First-principles data

Within HSE06, tetragonal Cd3Mg2SeTe4 in I-4m2 (at 2 GPa) is found to have a computed band gap of 2.1 eV.

hexagonal nickel gallium oxide NiGaO3 in P6_3/mmc (under biaxial strain of -0.5% in the (11-20) plane) was studied in HSE06 (remark: doubtful), where its computed band gap equals 1.0 eV.

rhombohedral Ga4AlN2As3 in R3m (keeping the Ga4AlN2P3 lattice) was studied in r2SCAN+SOC, where its computed band gap equals 0.0 eV.

MgZnS2 in I-42d (+3% uniaxial strain along [110], other dimensions held) was studied in HISS, where its computed band gap equals 4.3 eV.

tetragonal indium gallium aluminum phosphide In2GaAlP4 in I-42m was studied in HSE06, where its computed band gap equals 2.2 eV. When Al0.25Ga0.25In0.5P (alloy, F-43m) is measured, the band gap is 2.25 eV (disordered alloy, at direct-indirect crossover composition).

Within rSCAN, antiperovskite Co4N (-2% [111] uniaxial strain) is found to have a computed band gap of 0.0 eV.

Within GGA-PBEsol, hexagonal Zn3STe2 in P6_3mc is found to have a computed band gap of 0.3 eV.

Within LDA, triclinic OsSi4P4 in P1 (-3% [010] uniaxial strain) is found to have a computed band gap of 1.2 eV.

SrAgGa3 in Fmm2 was studied in HISS, where its computed band gap equals 0.0 eV.

Within GW (G₀W₀@HSE06), CuPt-ordered GaAlAs2 is found to have a computed band gap of 2.1 eV.

Within vdW-DF-cx, orthorhombic zirconium tantalum carbide ZrTa2C in Cmmm (under biaxial strain of +2% in the (001) plane) is found to have a computed band gap of 0.0 eV.

C15 HfNi2 in Fd-3m was studied in HSE12s, where its computed band gap equals 0.0 eV.

trigonal cadmium mercury zinc selenide Cd2HgZnSe4 in P3m1 was studied in HSE06, where its computed band gap equals 1.0 eV.

rhombohedral SiP in R-3m (at 1.5 GPa) was studied in HSE06+D3(BJ), where its computed band gap equals 0.3 eV. Measurements on SiP (Cmc21) at ambient pressure find a band gap of 1.71 eV.

rhombohedral Ge2BiNbO6 in R3 was studied in HSE06, where its computed band gap equals 2.6 eV.

Within HSE06, orthorhombic NaYSeTe in I2_12_12_1 (under biaxial strain of -1.6% in the (001) plane) is found to have a computed band gap of 3.2 eV.

trigonal zirconium tantalum tin sulfide ZrTaSnS6 in P3m1 (keeping the ZrTaSnSe6 lattice) was studied in HSE12s+SOC, where its computed band gap equals 0.0 eV.

orthorhombic Ti2Rh4SiGe in Cmmm (under biaxial strain of -0.75% in the (001) plane) was studied in HSE06, where its computed band gap equals 0.0 eV.

monoclinic KAsF4 in C2 ((001) in-plane biaxial strain of +1.5%, no out-of-plane cell relaxation) was studied in GGA-PBEsol, where its computed band gap equals 4.7 eV.

LaLu3O6 in R3 was studied in LDA, where its computed band gap equals 3.8 eV.

rhombohedral SrB2PtO6 in R-3 was studied in r2SCAN0, where its computed band gap equals 5.1 eV.

cubic CsAt in Pm-3m was studied in SCAN+rVV10, where its computed band gap equals 3.5 eV.

Within HSE06, SnTe in P63mc is found to have a computed band gap of 0.0 eV. In the lab, SnTe (rock salt) shows a band gap of 0.18 eV (300 K, direct).

Within HSE06, cubic gallium aluminum arsenide GaAl3As4 in P-43m (under biaxial strain of -3% in the (001) plane) is found to have a computed band gap of 1.9 eV. In experiments on unstrained Ga0.25Al0.75As (alloy, F-43m), the band gap is 2.0 eV (300 K, indirect, Schottky barrier photoresponse).